{"compound": "MoRuGe2", "space_group": "P21", "system": "(100) face, d_slab = 14.7 Å", "method": "PBEsol", "calculated band gap Eg [eV]": 0.00}
{"compound": "GeSi3", "space_group": "R-3m", "system": "neutral Ge vacancy, 32-atom cell, Si-rich", "method": "LDA", "ΔEf [eV]": 3.57}
{"compound": "GaAlAsSb", "space_group": "P3m1", "system": "(11-20) face, d_slab = 8.4 Å", "method": "HSE06", "calculated band gap Eg [eV]": 1.79}
{"compound": "CdHgSSe", "space_group": "R3m", "method": "SCAN", "remark": "doubtful: it includes the strain energy of another functional's geometry", "formation energy [eV per atom]": -0.46}
{"compound": "ZnHgSSe", "space_group": "R3m", "system": "(11-20) face, d_slab = 4.1 Å", "method": "PBEsol", "surface energy γ [J/m2]": 0.25}
{"compound": "B27-titanium monoboride", "system": "neutral H interstitial defect, 32 atoms per supercell", "method": "r2SCAN", "DOS within ~0.4 eV of EF [states/eV per atom]": 0.454}
{"compound": "LaRhGe3", "space_group": "I4mm", "system": "(100) face, d_slab = 8.8 Å", "method": "PBEsol", "calculated band gap Eg [eV]": 0.00, "measured": "bulk LaRhGe3 (I4mm): band gap = 0 eV (a metal, no gap)"}
{"compound": "Sc2Ge2Te5", "space_group": "P-3m1", "system": "Br substituting for Te (next to 6 Ge), 1 in 20", "method": "LDA", "remark": "doubtful", "total spin moment per cell [μB]": 0.172, "maximum atom-resolved spin moment [μB]": 0.006}
{"compound": "rokühnite (H4FeO2Cl2)", "system": "neutral missing Cl atom, 36 atoms per supercell", "method": "PBE", "calculated largest spacing between adjacent energy levels near the Fermi level [eV]": 0.574, "calculated energy separation between the highest filled and lowest empty states [eV]": 0.000}
{"compound": "Hf3S2Se3Te", "space_group": "P3m1", "system": "neutral Li interstitial defect, 36 atoms per supercell", "method": "PBE+D3(BJ)", "DOS within ~0.4 eV of EF [states/eV per atom]": 0.210}
{"compound": "Mg2SiGeN4", "space_group": "Pc", "method": "PBE0@PBE", "calculated band gap Eg [eV]": 5.75}
{"compound": "HfSnSe2S2", "system": "sheet", "method": "SCAN", "remark": "doubtful: it includes the strain energy of another functional's geometry", "formation energy [eV per atom]": -0.94}
{"compound": "ScAlN2", "space_group": "P3m1", "system": "(11-20) face, d_slab = 8.3 Å", "method": "vdW-DF-C09", "remark": "doubtful: it includes the strain energy of another functional's geometry", "surface energy γ [J/m2]": 1.87}
{"compound": "CaSeO4", "space_group": "I41/a", "method": "PBEsol", "a [Å]": 5.054, "c lattice constant [Å]": 11.59, "measured": "a = 5.054, c = 11.678 Å (single crystal, single-crystal X-ray diffraction)"}
{"compound": "Ti2HfCN2", "space_group": "Imm2", "system": "Ti-site Nb (site 2 of 2), 1/10 substitution", "method": "r²SCAN+rVV10", "DOS within ~0.4 eV of EF [states/eV per atom]": 0.339}
{"compound": "InGaNSb", "space_group": "P3m1", "method": "PBEsol", "lowest q = 0 optical phonon frequency ν_opt (minus sign if imaginary) [cm^-1]": 52.35}
{"compound": "magnesium antimonide", "space_group": "C2/m", "system": "neutral missing Mg atom (6-fold site), -2% biaxial (10-10) strain, 30-atom supercell, Mg-rich conditions", "method": "PET-OMat-S (machine-learned potential)", "ΔEf [eV]": 1.46}
{"compound": "HfTi3N4", "space_group": "Pmmm", "system": "neutral missing Hf atom, 32 atoms per supercell", "method": "PBE", "DOS within ~0.4 eV of EF [states/eV per atom]": 0.387}
{"compound": "BaFe2PbO6", "space_group": "P4/mmm", "method": "PBE", "DOS within ~0.4 eV of EF [states/eV per atom]": 0.287, "near-EF spin polarization [%]": -8.17, "maximum atom-resolved spin moment [μB]": 2.874}
{"compound": "CoNi2Al3", "space_group": "Cmmm", "system": "(100) face, d_slab = 8.1 Å", "method": "PBE", "remark": "doubtful: it includes the strain energy of another functional's geometry", "surface energy γ [J/m2]": 1.62}
{"compound": "Mg2BiSb3O12", "space_group": "Cmm2", "system": "neutral Mg vacancy (site 1 of 2), 36-atom cell", "method": "LDA", "remark": "doubtful: the moment doesn't fit the electron count, so bands are partly filled on this k-mesh", "total spin moment per cell [μB]": 1.053, "maximum atom-resolved spin moment [μB]": 0.428}
{"compound": "Sn2SiGe3", "space_group": "P3m1", "method": "PBE", "a [Å]": 4.216, "c lattice constant [Å]": 21.20}
{"compound": "Zn2BVAs4", "space_group": "I-4", "system": "B-site Si, 1/4 substitution", "method": "LDA", "remark": "doubtful: it includes the strain energy of another functional's geometry", "substitution energy E_sub [eV]": -0.82}
{"compound": "NbMoCN", "space_group": "P63mc", "method": "PBE", "volume [A^3/atom]": 10.7}